Compound	Space group	experimental value	Functional	Volume [Å³/atom]
Cs$_2$PtC$_2$	P-3m1	volume 28.71 Å³/atom (diffraction)	PBE	30.2